Simulation summary

| formula | space group | case | theory | remark | result | measured |
|---|---|---|---|---|---|---|
| ordered GaAs₀.₇₅Sb₀.₂₅ | Pmm2, #25 | - | r2SCAN | - | lattice parameter a 4.090 angstrom; unit cell dimension b 8.185 angstrom; c 5.780 angstrom | - |
| Ca₂ZrO₄ | Pbam, #55 | - | HSE06 | - | lattice parameter a 5.711 angstrom; unit cell dimension b 9.878 angstrom; c 3.281 angstrom; volumetric mass density 4.223 g/cc; average nearest-neighbor distance 2.171 angstrom; minimum distance between any two atoms 2.068 angstrom | - |
| Ba₂SrSeO₆ | Fm-3m, #225 | bromine-for-oxygen substitution, 1 in every 24 substituted | r2SCAN | - | lattice parameter a 8.549 angstrom; average distance from the dopant site to its nearest neighbor 2.622 angstrom; relative change in volume per atom 6.146 % | - |
| RuCoNi₂Si₈ | Fmmm, #69 | copper-for-nickel substitution, 1 in every 4 substituted | r2SCAN | - | lattice parameter a 7.722 angstrom; unit cell dimension b 7.720 angstrom; c 10.80 angstrom; average of the 8 shortest interatomic distances from the doping site 2.400 angstrom; relative change in volume per atom 0.991 % | - |
| NaGaBr₄ | Pnma, #62 | selenium-for-bromine substitution (site 1 of 3), 1 in every 16 substituted | HSE06 | - | lattice parameter a 14.07 angstrom; unit cell dimension b 7.647 angstrom; c 7.766 angstrom; average distance from the dopant site to its nearest neighbor 2.357 angstrom; relative change in volume per atom -0.549 % | - |
| NaPrS₂ | R-3m, #166 | - | PBEsol | - | lattice parameter a 4.064 angstrom; c 19.68 angstrom; volumetric mass density 4.035 g/cc; average nearest-neighbor distance 2.830 angstrom; minimum distance between any two atoms 2.796 angstrom | - |
| YSc₃Al₄N₈ | Cm, #8 | - | r2SCAN | - | lattice parameter a 9.756 angstrom; unit cell dimension b 4.476 angstrom; c 8.484 angstrom | - |
| Pd2Al | Pnma | Mo substituting for Pd (site 2 of 2), 12.5% Mo | r2SCAN | - | lattice parameter a 5.381 angstrom; unit cell dimension b 4.131 angstrom; c 7.819 angstrom; average of the 13 shortest interatomic distances from the doping site 2.800 angstrom; relative change in volume per atom 1.044 % | - |
| CrMnIrSi | F-43m, #216 | - | PBEsol | doubtful | lattice parameter a 5.803 angstrom; volumetric mass density 11.12 g/cc; average nearest-neighbor distance 2.513 angstrom; minimum distance between any two atoms 2.513 angstrom | - |
| Sr₂CoO₂Cl₂ | I4/mmm, #139 | - | r2SCAN | - | lattice parameter a 4.039 angstrom; c 15.25 angstrom | a = 4.063, c = 15.125 Å (powder X-ray diffraction) |
| NbSn₄S₆Se₄ | P3m1, #156 | chlorine-for-sulfur substitution (site 2 of 6), 1 in every 24 substituted | r2SCAN+D3(BJ) | - | lattice parameter a 3.674 angstrom; c 30.26 angstrom; average of the 3 shortest interatomic distances from the doping site 2.732 angstrom; relative change in volume per atom 0.455 % | - |
| L12 Fe₃Ga | - | mercury-for-gallium substitution, 1 in every 8 substituted | r2SCAN | - | lattice parameter a 3.665 angstrom; average of the 12 shortest interatomic distances from the doping site 2.657 angstrom; relative change in volume per atom 1.984 % | - |
| HgGeSb₂ | I-42d, #122 | boron-for-germanium substitution, doped with 25% boron | r2SCAN | - | lattice parameter a 6.274 angstrom; c 12.04 angstrom; average of the 4 shortest interatomic distances from the doping site 2.329 angstrom; relative change in volume per atom -6.061 % | - |
| MgIrP | P21/c | Rh substituting for Ir, 1 in 8 | r2SCAN | - | lattice parameter a 5.340 angstrom; unit cell dimension b 5.169 angstrom; c 7.488 angstrom; average of the 3 shortest interatomic distances from the doping site 2.302 angstrom; relative change in volume per atom -0.233 % | - |
| Ta₄FeP | P4/mcc, #124 | - | r2SCAN | - | lattice parameter a 6.073 angstrom; c 5.072 angstrom | a = 6.101, c = 5.006 Å (Nb4CoSi type, X-ray diffraction) |
| Ga₅AlP₄As₂ | Pm, #6 | - | r2SCAN | - | lattice parameter a 6.771 angstrom; unit cell dimension b 3.908 angstrom; c 9.565 angstrom | - |
| orthorhombic CuGeO₃ | - | ruthenium-for-germanium substitution, doped with 12.5% ruthenium | r2SCAN+rVV10 | not the ground state | lattice parameter a 8.173 angstrom; unit cell dimension b 2.945 angstrom; c 4.842 angstrom; average of the 4 shortest interatomic distances from the doping site 1.881 angstrom; relative change in volume per atom 0.051 % | - |
| Ca2MgAsSb | Cmc21 | - | HSE06 | - | lattice parameter a 4.412 angstrom; unit cell dimension b 16.55 angstrom; c 7.680 angstrom; volumetric mass density 3.568 g/cc; average nearest-neighbor distance 2.821 angstrom; mean Sb–neighbor distance (8 nearest neighbors) 3.160 angstrom | - |
| ordered In₀.₆Ga₀.₄P₀.₄As₀.₆ | Cm, #8 | carbon-for-phosphorus substitution (next to 2 Ga and 2 In), 1 in every 6 substituted | r2SCAN | - | lattice parameter a 13.64 angstrom; unit cell dimension b 4.042 angstrom; c 10.05 angstrom; average of the 4 shortest interatomic distances from the doping site 2.134 angstrom; relative change in volume per atom -3.186 % | - |
| Ti₂SiN | R-3m, #166 | - | r2SCAN | - | lattice parameter a 2.980 angstrom; c 19.52 angstrom; volumetric mass density 4.574 g/cc; average nearest-neighbor distance 2.233 angstrom; mean Si–neighbor distance (12 nearest neighbors) 2.846 angstrom | - |
| PtSCl2 | P-1 | - | r2SCAN+rVV10 | doubtful: two programs disagree under rev-vdW-DF2 | lattice parameter a 4.012 angstrom | - |
| RbBS₃ | P2₁/c, #14 | barium-for-rubidium substitution, 1 in every 8 substituted | HSE06 | - | lattice parameter a 7.143 angstrom; unit cell dimension b 11.93 angstrom; c 5.854 angstrom; average of the 11 shortest interatomic distances from the doping site 3.506 angstrom; relative change in volume per atom -1.101 % | - |
| Pd₈Zn₂P | P4/mmm, #123 | aluminum-for-zinc substitution, 1 in every 8 substituted | r2SCAN | - | lattice parameter a 3.880 angstrom; c 10.71 angstrom; average of the 12 shortest interatomic distances from the doping site 2.746 angstrom; relative change in volume per atom -0.019 % | - |
| ordered Hg₀.₅Zn₀.₅C₂N₂S₂ | P1, #1 | tellurium-for-sulfur substitution, 1 in every 8 substituted | r2SCAN | doubtful | lattice parameter a 4.781 angstrom; c 8.219 angstrom | - |
| ordered AlP₀.₈Sb₀.₂ | I-4, #82 | carbon-for-phosphorus substitution, 1 in every 16 substituted | r2SCAN | - | lattice parameter a 8.784 angstrom; c 5.566 angstrom; average of the 4 shortest interatomic distances from the doping site 2.000 angstrom; relative change in volume per atom -2.671 % | - |
| MnF₂ | Pbcn, #60 | cobalt-for-manganese substitution, 1 in every 8 substituted | r2SCAN | - | lattice parameter a 4.870 angstrom; unit cell dimension b 5.808 angstrom; c 5.348 angstrom; average of the 6 shortest interatomic distances from the doping site 2.054 angstrom; relative change in volume per atom -1.161 % | - |
| Ni2AgTe3 | P-3m1 | I substituting for Te, 1 in 18 | r2SCAN | - | lattice parameter a 7.601 angstrom; c 5.338 angstrom; average of the 3 shortest interatomic distances from the doping site 2.557 angstrom; relative change in volume per atom 0.496 % | - |
| PtCoO₂ delafossite | - | niobium-for-platinum substitution, 1 in every 7 substituted | r2SCAN | - | lattice parameter a 2.832 angstrom; c 17.90 angstrom; average of the 2 shortest interatomic distances from the doping site 1.987 angstrom; relative change in volume per atom 1.365 % | - |
| KMnCl₃ | P4/mbm, #127 | - | HSE06 | not the ground state | lattice parameter a 7.014 angstrom; c 5.140 angstrom; volumetric mass density 2.632 g/cc; average nearest-neighbor distance 2.681 angstrom; minimum distance between any two atoms 2.535 angstrom | KMnCl3 (tetragonal perovskite): density = 2.67 g/cm³ (flotation in toluene) |
| 1T-SiTe₂ | P-3m1, #164 | aluminum-for-silicon substitution, doped with 6.25% aluminum | r2SCAN+D3(BJ) | - | lattice parameter a 3.786 angstrom; c 6.744 angstrom; average of the 6 shortest interatomic distances from the doping site 2.762 angstrom; relative change in volume per atom 0.025 % | - |
| Co₄Ni₃ | P6₃/m, #176 | - | r2SCAN | - | lattice parameter a 6.550 angstrom; c 3.989 angstrom; volumetric mass density 9.226 g/cc; average nearest-neighbor distance 2.449 angstrom; minimum distance between any two atoms 2.448 angstrom | - |
| L12 TiPt₃ | - | silicon-for-platinum substitution, 1 in every 24 substituted | r2SCAN | - | lattice parameter a 3.917 angstrom; average of the 12 shortest interatomic distances from the doping site 2.749 angstrom; relative change in volume per atom -0.317 % | - |